First-principles data

zinc-blende ZnTe by HSEsol => calculated bandgap energy 1.90 eV [measured: band gap = 2.26 eV]
Mg6S5Se (P3m1), As substituting for Se, 1 in 4 by LDA => substitution energy 2.83 eV
Li2AgAl (F-43m) by r2SCAN => near-Fermi-level density of states (DOS, window half-width ≈ 0.4 eV) 0.320 states/eV per atom
Si6Ta2W (001) surface (C222), 19.6 Å thick by PBEsol => E_vac − EF 4.11 eV